Compound  Space group  Method  Remark  E_form [eV/atom]  measured
ordered Mg0.2Cd0.2Zn0.6Te  R3m, #160  r2SCAN meta-GGA  -  -0.6  -
Si3Ge2Sn  P3m1, #156  DFT (PBEsol)  -  0.1  -
WVTe4  R3m, #160  r²SCAN+rVV10  -  -0.2  -
Cs4AgAuPAs  Cm  optB88-vdW  -  -0.5  -
ordered Cd0.4Hg0.6Te  I-4m2, #119  DFT (PBEsol)  -  -0.2  -
Ba2BO3Br  P-3m1, #164  LAK  doubtful: it includes the strain energy of another functional's geometry  -3.0  -
Ti2RhSi2  P4/mbm, #127  WC  doubtful: it includes the strain energy of another functional's geometry  -0.9  -
GeI2  R-3m, #166  rev-vdW-DF2  -  -0.6  GeI2 (P-3m1): formation enthalpy = -77.83 kJ/mol (powder, 298 K, solution calorimetry)